DFT results

Crystal & Symmetry & System & Functional & Remark & Result & experiment \\
\hline
delafossite PdCoO₂ & - & - & LDA & doubtful: it includes the strain energy of another functional's geometry & formation energy per atom -1.19 eV/atom & - \\
ZrSnS₄ & P2/m, #10 & - & PBE+D3(BJ) & - & formation energy per atom -1.05 eV/atom & - \\
Ta₂CN & Imm2, #44 & - & PW91 & - & DOS within ~0.2 eV of E_F 0.510 states/eV per atom & - \\
ordered In₀.₄Ga₀.₂Al₀.₄Sb & R3m, #160 & - & GGA-PBE & - & lowest Γ-point phonon frequency excluding acoustic modes (imaginary reported as negative) 27.32 1/cm & - \\
HfSn₂ & - & (0001)-oriented slab, thickness ≈ 13 Å & GGA-PBEsol & - & DOS within ~0.2 eV of E_F 0.566 states/eV per atom & - \\
HfTa₂C₃ & P3̄m1, #164 & - & PET-MAD-S 1.6 (machine-learned potential) & - & formation energy per atom -0.89 eV/atom & - \\
BaAl4 & I4/mmm & Ga substituting for Al (5-fold site), under +1.5% of biaxial strain in the (001) plane, 1 in 20 & LDA & - & DOS within ~0.4 eV of E_F 0.292 states/eV per atom & - \\
ordered W₀.₅Mo₀.₅Ge₀.₅Si₁.₅ & P4mm, #99 & Ge-site Sb (SbGe), substituted fraction x = 1/4 & PET-OMat-S (machine-learned potential) & - & substitution energy 1.46 eV & - \\
wurtzite AlP & P63mc & (11-20) surface, 9.7 Å film & GGA-PBEsol & - & surface energy σ 0.90 J/m² & - \\
Al₂CS(112̄0) surface & R3̄m, #166 & 8.0 Å thick film & rev-vdW-DF2 & - & computed band-gap energy 0.00 eV & - \\
2H-MoTe₂ & P6₃/mmc, #194 & two-dimensional structure, number of layers: 2 & LDA & - & EA 4.12 eV & MoTe2 (P63/mmc): electron affinity 4.14 eV (film, 5.6 nm, UPS valence edge combined with the Tauc gap) \\
Ag & - & (0001)-oriented slab, thickness ≈ 14 Å, In substituted for the outermost Ag & PBE+rVV10L & - & DOS within ~0.2 eV of E_F 0.330 states/eV per atom & - \\